Calculated properties

compound, symmetry, system, method, remark, total magnetic moment per atom [μB per atom], measured
ErTiSi, P4/nmm, ε_biax = +2.4% in the (110) plane, PBEsol, "doubtful: the cells may be in different spin or electronic states, so their differences needn't come from the stated change", 0.93, -
CrCo5Cu2, I4/mmm, -, r2SCAN, doubtful, 0.65, -
LaY2Fe9, R-3m, -, SOGGA, -, 1.30, -
Ag3Mn3VS8, R-3m, "+1.5% biaxial strain in the (0001) plane, other dimensions held", HISS, -, 0.87, -
Mg2ZrCrN4, P2/m, -, HSE06, -, 0.25, -
SrRuO3, Imma, -, r2SCAN, -, 0.40, "SrRuO3 (perovskite): saturation moment per atom = 0.32 μB (approximate, ground state)"
RbGdS2, P63/mmc, -, PBEsol, -, 1.75, -
NdBiO2Te, P21/m, -, PBEsol, -, 0.60, -
BaCaMnO4, Fmm2, -, LDA, -, 0.00, -
CaMnCl6, R-3, -, TPSSh, -, 0.38, -
MnFeCo2Ni4, Pmm2, in the unit cell of MnFePd2Ni4, r2SCAN, -, 1.67, -
MnCo3Pd, Imm2, ε_biax = -3.6% in the (010) plane, v2-sregTM, -, 1.19, -
MnMoPtNi, Pmmm, on the lattice of VMoPtNi, r2SCAN, doubtful, 0.24, -
FePt6Cu, P4/mmm, -, r2SCAN+SOC, -, 0.56, "FePt6Cu (alloy, Pm-3m): saturation moment per atom = 0.5125 μB (5 K, SQUID magnetization at 5 T)"
CrPd2PtNi4, P4/mmm, -, PBEsol, not the ground state, 0.13, -
UAl3, Pm-3m, +2.25% uniaxial strain along [001], HSEsol, not the ground state, 0.64, -